Simulation summary

Q: What does r²SCAN+rVV10 give for RbNa2ScCl6 (C2)?
A: The enthalpy of formation is -2.3 eV per atom.

Q: What does r²SCAN+rVV10 give for Cd3BeS4 (I-42m)?
A: The enthalpy of formation is -0.9 eV per atom.

Task: estimate the r²SCAN+rVV10 result for CuSb (P63/mmc).
Answer: enthalpy of formation 0.0 eV per atom

Q: What does rev-vdW-DF2 give for Zn2PN3 (Cmc21)?
A: The enthalpy of formation is -0.5 eV per atom.

Task: estimate the DFT (r2SCAN) result for CaNb2O6 (Pbcn).
Answer: enthalpy of formation -3.1 eV per atom
When it is measured, the formation enthalpy is -3.068 eV/atom (powder, 298.15 K).

Task: estimate the r²SCAN+U result for BiMn2O2(PO4) (Pnma).
Answer: enthalpy of formation -2.2 eV per atom

Task: estimate the r²SCAN+rVV10 result for Ca5As3 (P63/mcm).
Answer: enthalpy of formation -1.3 eV per atom

Task: estimate the r²SCAN+rVV10 result for BaBS3 (P21/c).
Answer: enthalpy of formation -1.2 eV per atom

Task: estimate the DFT (r2SCAN) result for chalcopyrite LiInSe2.
Answer: enthalpy of formation -1.1 eV per atom

Q: What does DFT (r2SCAN) give for C40 VSi2 (P6422)?
A: The enthalpy of formation is -0.5 eV per atom.
In experiments on it, the formation enthalpy is -125.6 kJ/mol, or -0.4339 eV/atom (hexagonal).

Task: estimate the r²SCAN+rVV10 result for SmAg3Te3 (R-3).
Answer: enthalpy of formation -0.7 eV per atom

Q: What does r²SCAN+rVV10 give for orthorhombic Bi2Se3?
A: The enthalpy of formation is -0.4 eV per atom.
When Bi2Se3 (R-3m) is measured, the formation enthalpy is -140.2 kJ/mol.